With SevenNet-0 (machine-learned potential), we obtain for SrCaTiO4 (space group I4mm) (-3% biaxial strain in the (001) plane) a volume of 12.8 Å³ per atom. With PBEsol, we obtain for CoRhAl intermetallic (space group P3m1) a volume of 12.6 Å³ per atom. With MACE-MPA-0+D3(BJ) (machine-learned potential), we obtain for BaCaTi2O6 (barium calcium titanium oxide) (space group Pmm2) (remark: doubtful: it relaxed to a cell whose proportions differ from the given one's by over 8%) a volume of 12.4 Å³ per atom. With PET-MAD-S 1.6 (machine-learned potential), we obtain for Cd6SSe5 (space group P3m1) a volume of 28.2 Å³ per atom. Calculations on InSc2AlO6 (indium scandium aluminum oxide) (space group R3) ((0001) plane strained biaxially by +1.5%) with LDA yield a volume of 10.8 Å³ per atom. With PBEsol, we obtain for CrNiSe2 (chromium nickel selenide) (space group P-3m1) (under 7.5 GPa) a volume of 14.6 Å³ per atom. Calculations on Ca3Zr3Sn2C2 (calcium zirconium tin carbide) (space group P-4m2) ((100) plane strained biaxially by +0.5%) with PBE yield a volume of 21.7 Å³ per atom. Calculations on TiW3N2 (titanium tungsten nitride) (space group Imm2) with PET-OMat-S (machine-learned potential) yield a volume of 12.2 Å³ per atom. With PBEsol, we obtain for B32 LiGa (remark: doubtful) a volume of 14.9 Å³ per atom. As measured, LiGa (Fd-3m) has a volume of 14.67 Å³/atom (diffraction). With PET-OMat-S (machine-learned potential), we obtain for Fe2Co3Ni3 intermetallic (space group P-4m2) a volume of 11.0 Å³ per atom. Calculations on infinite-layer CaCuO2 with PBE yield a volume of 12.2 Å³ per atom. Calculations on RbLaS2 (rubidium lanthanum sulfide) (space group R-3m) ((0001) plane strained biaxially by +1%) with PBE yield a volume of 31.5 Å³ per atom. Experimentally, unstrained RbLaS2 (R-3m) has a volume of 30.54 Å³/atom (293 K, diffraction). Calculations on IrNi3Si8 (iridium nickel silicide) (space group R-3m) with GFN1-xTB (tight binding) yield a volume of 15.3 Å³ per atom. Calculations on ScAlAs2 (space group Pnma) with PBEsol yield a volume of 19.1 Å³ per atom. Calculations on ScPb2NbO6 (scandium lead niobium oxide) (space group Pmm2) (under uniaxial strain of +1.6% in the [010] direction) with TPSS yield a volume of 14.0 Å³ per atom. Calculations on diamond cubic Si (space group Fd-3m) with r2SCAN yield a volume of 20.2 Å³ per atom. In experiments on Si (Fd-3m), the volume is 20.02 Å³/atom (298 K, diffraction).